Computed values

Compound; Space group; System; experimental value; Functional; Remark; Result
Li₂PbGeS₄; I4̄2m; -; -; DFT (LDA); -; formation energy -0.9 eV per atom
Sm₄GaSbS₉; Aea2; on the r2SCAN structure; band gap 2.23 eV (orthorhombic); DFT-HSE06; 4f levels left out; calculated direct gap Eg^dir 3.13 eV
GdB₆; Pm3̄m; -; a = 4.106 Å (CaB6 type); vdW-DF2; -; lattice parameter a 4.146 Å
KSi₂P₃; C2/c; -; -; r2SCAN+D3; -; formation energy -0.5 eV per atom
rock-salt SrO; Fm3̄m; -; bulk modulus 89.26 GPa (rock salt, single crystal, 298 K, isothermal, ultrasonic pulse); rev-vdW-DF2; -; K0 92 GPa
rhombohedral CsGeBr₃; R3m; on the r2SCAN+rVV10 structure; -; DD-RSH-CAM with spin-orbit coupling; -; calculated VBM–CBM gap 2.0 eV
Ca₂N; R3̄m; -; -; rev-vdW-DF2; -; formation energy -0.9 eV per atom
thiospinel MnCr₂S₄; -; -; -; PBE0; -; Debye temperature TD 401 K
Pr₃Ga₃Ge₂O₁₀S₃; P6̄2c; -; -; r2SCANh; 4f levels left out; calculated VBM–CBM gap 4.5 eV
AgBiP₂Se₆; R3̄; on the r2SCAN+rVV10 structure; smallest direct gap 1.67 eV (at 20 K, by thermoreflectance, on a thin flake); PBE0; -; calculated direct gap Eg^dir 2.68 eV
antifluorite Li₂Te; Fm3̄m; -; a = 6.504 Å (antifluorite); revPBE; -; lattice parameter a 6.597 Å
C15 NdPt₂; -; -; formation enthalpy -293.8 kJ/mol (powder, direct synthesis calorimetry); DFT-PBEsol; -; formation energy -1.1 eV per atom